Ti3NbMn4 (space group Pmmm), +4.5% shear strain between [010] and [100] by v2-sregTM → N(E) within ~0.2 eV of EF 0.992 states/eV per atom
Cu3Au-type Ni3Sn by optB88-vdW → theoretical VBM–CBM gap 0.00 eV [observed: Ni3Sn (P63/mmc): band gap 0 eV (a metal, no gap)]
strontium thioaluminate (space group I422) by hybrid DFT (HSE06) → formation enthalpy -1.59 eV per atom
Co2Pt (space group Cmcm), spins parallel by DFT (PBEsol) → maximum local spin moment 1.726 μ_B, N(E) within ~0.4 eV of EF 0.898 states/eV per atom, spin polarisation of the electronic states near the Fermi level -53.49 %
Mo4Cu3 (space group Fmmm), +3.6% uniaxial strain along [001] by DFT (LDA) → N(E) within ~0.2 eV of EF 0.637 states/eV per atom
MoRuIrO6 (space group P-3m1), at 6 GPa by rMS-RPBEl (remark: doubtful: the run may have ended in a false, metastable or unconverged electronic or spin state) → N(E) within ~0.4 eV of EF 0.653 states/eV per atom, maximum local spin moment 0.000 μ_B
CoPd5 (space group Cmmm), at 5 GPa by r²SCAN-L → N(E) within ~0.2 eV of EF 1.211 states/eV per atom, spin polarisation of the electronic states near the Fermi level -54.28 %, maximum local spin moment 2.148 μ_B
NbSI2 (space group C2) by TASK (remark: doubtful) → effective mass of electrons 0.62 m_0
ZrSnMoO6 (space group Cm) by DFT (LDA) → N(E) within ~0.2 eV of EF 0.231 states/eV per atom, spin polarisation of the electronic states near the Fermi level 50.38 %, maximum local spin moment 1.454 μ_B
Au2CuSb (space group P4/mmm) by PET-MAD-S 1.6 (machine-learned potential) → frequency of the lowest Γ-point optical mode (negative values denote imaginary frequencies) -40.39 cm^-1
In2AgP (space group Cmcm), on the lattice of Na2AgP by MS-PBEl → N(E) within ~0.2 eV of EF 0.376 states/eV per atom
NdAuAl (space group P-62m) by WC → net magnetization 1.16 Bohr magnetons per atom
CaSc2FeS6 (space group R-3) by DFT (r2SCAN) → atomic volume 20.9 Å³ per atom
zirconium germanate (space group Cmmm) by DFT (PBEsol) → static k value 24.4
Ga3NAs2 (space group I-4m2), +1.6% biaxial strain in the (001) plane, other dimensions held by PET-OMat-S+D3(BJ) (machine-learned potential) → ΔE vs. the undeformed cell 5.913 meV per atom, mean in-plane stress σ∥ (positive = tensile) 3.061 GPa
Hf8Mo (space group I4/mmm), on the lattice of Ta8Mo by vdW-DF-C09 → N(E) within ~0.2 eV of EF 1.206 states/eV per atom
CuHfF6 (space group R-3) by DFT (r2SCAN) (remark: doubtful) → atomic volume 15.8 Å³ per atom
Co5CuAl6 (space group Cmmm) by hybrid DFT (HSE06) → net magnetization 0.37 Bohr magnetons per atom
Pd2Ni (space group I4/mmm), spins alternating (001) planes by DFT (PBEsol) → atomic volume 13.3 Å³ per atom
LiNbRuPb (space group F-43m) by DFT (PBEsol) (remark: doubtful) → average ε∞ 27.91, long-wavelength refractive index n∞ averaged over polarisation directions 5.283
Sr4PBiS (space group I4mm) by hybrid DFT (HSE06) → theoretical VBM–CBM gap 1.05 eV
WMo2O8 (space group P-3m1) by r²SCAN+rVV10 → reflectivity at 589 nm 28.41 %, refractive index at a wavelength of 589 nm 1.087, 589 nm extinction coefficient 1.311, refractive index at a wavelength of 193 nm 1.903, 193 nm extinction coefficient 1.202
Mo3MnIr4 (space group Cmmm) by DFT (r2SCAN) (remark: doubtful) → formation enthalpy -0.29 eV per atom
CaTiF5 (space group C2/c) by r²SCAN+D3(BJ) → net magnetization 0.14 Bohr magnetons per atom
Pd3Se4 (space group C2/m), -0.5% uniaxial strain along [100] by DFT (PBEsol) → theoretical VBM–CBM gap 0.00 eV
PdCu4Ag (space group F-43m) by MACE-MPA-0 (machine-learned potential) (remark: without LO-TO splitting) → highest-frequency Γ mode without LO–TO splitting 322 cm^-1
P4S9 (space group P21/c), +1% uniaxial strain along [100] by rVV10 → theoretical min. direct gap 2.254 eV
Sr2STe (space group P4/nmm) by DFT (PBEsol) → harmonic mean of the directional hole effective masses 0.686 m_0
h-ZrRuP (space group P-62m), -0.5% biaxial strain in the (11-20) plane by DFT (r2SCAN) → ΔE vs. the undeformed cell 0.893 meV per atom, mean in-plane stress σ∥ (positive = tensile) -1.886 GPa
MnGeF6 (space group P-1) by hybrid DFT (HSE06) → atomic volume 13.9 Å³ per atom
MgY2Zn2Cd2 (space group P1) by PET-OMat-S (machine-learned potential) → polycrystalline shear wave velocity 2.026 km/s, θD^el 238.7 K
Ta3Nb5 (space group R32) by DFT (r2SCAN) → theoretical VBM–CBM gap 0.00 eV